Simulation summary

When fcc Ir is calculated with AM05, the incompressibility is 394 GPa. In experiments on Ir (Fm-3m), the bulk modulus is 357 GPa.
When trigonal ordered HgSe0.5Te0.5 (P3m1) is calculated with SevenNet-0 (machine-learned potential), the incompressibility is 36 GPa.
When orthorhombic In2BP2As (Imm2) is calculated with PET-OMAD-S (machine-learned potential), the incompressibility is 78 GPa.
When alpha-Ge is calculated with DFT-LDA, the incompressibility is 67 GPa. Experimentally, it has a bulk modulus of 77 GPa (diamond structure, single crystal).
When wurtzite InSb (P63mc) is calculated with r²SCAN+SOC, the incompressibility is 45 GPa. Experimentally, InSb (F-43m) has a bulk modulus of 46.6 GPa (293 K).
We ran PET-MAD-S 1.6+D3(BJ) (machine-learned potential) on Ga3PAs2 (P3m1) and found that its incompressibility is 70 GPa.
We ran MACE-MPA-0 (machine-learned potential) on tetragonal KAg2PS4 (I-42m) and found that its incompressibility is 33 GPa.
We ran rigid-ion Morse (force field) on rhombohedral NiMgTi2O6 (R3) and found that its incompressibility is 169 GPa.
When tetragonal CoZnO2 (P-4m2) is calculated with rigid-ion Morse (force field), the incompressibility is 134 GPa.
When orthorhombic Mn3Fe2Ni (Pmm2) is calculated with MEAM (force field), the incompressibility is 153 GPa.
When ScH2F (P4/mmm) is calculated with DFT (PBE), the incompressibility is 55 GPa.
When HfSSe (R3m) is calculated with PET-OMat-S (machine-learned potential), the incompressibility is 44 GPa.
When cubic LiWRu2 (Fm-3m) is calculated with DFT (PBE), the incompressibility is 225 GPa.
We ran SevenNet-0 (machine-learned potential) on rhombohedral Li2IrOsO6 (R-3) and found that its incompressibility is 133 GPa.
When monoclinic Pb6SSe3Te2 (Pm) is calculated with PET-OMAD-S (machine-learned potential), the incompressibility is 47 GPa.
We ran MACE-MPA-0 (machine-learned potential) on rhombohedral ordered Ga1.5Al0.5S3 (R3) and found that its incompressibility is 88 GPa.
When hexagonal TiSi (P63/mmc) is calculated with DFT (PBEsol), the incompressibility is 115 GPa.
We ran DFT-LDA on tetragonal BaFCl (P4/nmm) and found that its incompressibility is 56 GPa. In the lab, BaFCl (P4/nmm) shows a bulk modulus of 44 GPa (single crystal, 298 K, ultrasonic pulse echo and Brillouin scattering).
We ran DFT (PBEsol) on Si-XII and found that its incompressibility is 86 GPa. Measurements on it find a bulk modulus of 108 GPa (Si-XII (r8), pressure derivative fixed at 5, compression).
We ran MACE-MPA-0 (machine-learned potential) on hexagonal ThIrIn (P-62m) and found that its incompressibility is 123 GPa.
We ran GFN1-xTB (tight binding) on monoclinic ordered GaP0.75As0.25 (Cm) and found that its incompressibility is 66 GPa.
When orthorhombic CdZnSSe (Pmm2) is calculated with DFT (PBEsol), the incompressibility is 63 GPa.
We ran PBE+D3(BJ) on rhombohedral InBPAs (R3m) and found that its incompressibility is 80 GPa.
When trigonal HfTa2C3 (P-3m1) is calculated with MACE-MPA-0 (machine-learned potential), the incompressibility is 353 GPa.
We ran GFN1-xTB (tight binding) on orthorhombic ordered Sn0.25Ge0.125Si0.625 (Cmm2) and found that its incompressibility is 71 GPa.
When Mo6GaBi (Pm-3) is calculated with PET-OMAD-S (machine-learned potential), the incompressibility is 223 GPa.
We ran PET-MAD-S 1.6 (machine-learned potential) on tetragonal InSi2SbO8 (I-4m2) and found that its incompressibility is 204 GPa.
When damiaoite (PtIn2) is calculated with PET-MAD-S 1.6 (machine-learned potential), the incompressibility is 88 GPa.
When cubic SrPbTa2O6 (Fm-3m) is calculated with SevenNet-l3i5 (machine-learned potential), the incompressibility is 181 GPa.
When tetragonal La2RuFeSi2 (P-4m2) is calculated with PET-OMat-S (machine-learned potential), the incompressibility is 60 GPa.
When hexagonal RbLiSO4 (P63) is calculated with DFT (PBE), the incompressibility is 34 GPa.
When orthorhombic ordered Cd0.5Hg0.5Te (Pmn21) is calculated with DFT (PBE), the incompressibility is 34 GPa.